First-principles data

- CaMgGe2P4 (I-4): PET-MAD-S 1.6+D3(BJ) (machine-learned potential) atomic volume 22 Å3/atom
- PbCd4Te5 (R3m): DFT-PBEsol conduction-band effective mass 0.14 m_0
- Ni2 Sb2 Zr1 (I4/mmm): PBEsol+DMFT long-time d-shell moment in the paramagnet (maximum over sites) 0.044 μ_B, maximum short-time (τ = 0) d-shell moment 0.935 μ_B, mass enhancement factor 1.163
- Ag1 Al1 Te4 Zn2 (I-42m): r²SCAN+rVV10 conduction-band effective mass 0.13 m_0
- Hg3 Mg1 Se3 Te1 (P3m1), +3% biaxial strain in the (11-20) plane, other dimensions held: MS0 calculated bandgap energy 0.0 eV
- 4H-GaSe, -2.4% uniaxial strain along [1-100]: r²SCAN+D3(BJ) atomic volume 24 Å3/atom [observed: unstrained GaSe (P63mc): volume 24.41 Å³/atom (diffraction)]
- Ba1 O6 Ru1 Sb1 (P312): DFT-PBEsol near-Fermi-level density of states (DOS, window half-width ≈ 0.2 eV) 0.263 states/eV per atom, electron spin polarization in an energy window around EF 74.34 %, largest single-site spin moment (m_max) 1.857 μ_B
- Cu1 Mg2 Zr1 (I4/mmm): PET-OMat-S (machine-learned potential) lowest optical phonon frequency at Γ (imaginary shown as negative) 68.72 cm⁻¹
- S2 Sn1, two-dimensional crystal, -2.4% biaxial strain in its plane: DFT (LDA) directionally averaged hole effective mass (harmonic mean) 0.418 m_0, strain energy per atom 14.86 meV atom⁻¹, average in-plane stress σ2D (+ tensile, − compressive) -2.622 N/m
- K3NaAg2SbBi (Imm2): LAK calculated bandgap energy 1.2 eV
- S1 Se2 Te1 Zn4 (C222): DFT (r2SCAN) enthalpy of formation -0.8 eV/atom
- Ba1 Bi1 O3 (Pm-3m), at 16 GPa: DFT-PBEsol atomic volume 15 Å3/atom [observed: Ba1 Bi1 O3 (C2/m) at ambient pressure: volume 16.51 Å³/atom (diffraction)]
- Fe1 Ge2 Sc1 Zr1 (C2/m): DFT-PBEsol calculated bandgap energy 0.0 eV
- Bi1 K1 Mg2 Rb1 Sb1 (Aem2): DFT-PBEsol atomic volume 33 Å3/atom
- Ge1 Ni5 (C2/m), +2% biaxial strain in the (100) plane: BEEF-vdW near-Fermi-level density of states (DOS, window half-width ≈ 0.2 eV) 1.271 states/eV per atom, electron spin polarization in an energy window around EF -34.20 %, largest single-site spin moment (m_max) 0.236 μ_B
- As2 Ga1 In2 P1 (I-4m2): MACE-MPA-0 (machine-learned potential) lowest optical phonon frequency at Γ (imaginary shown as negative) 65.17 cm⁻¹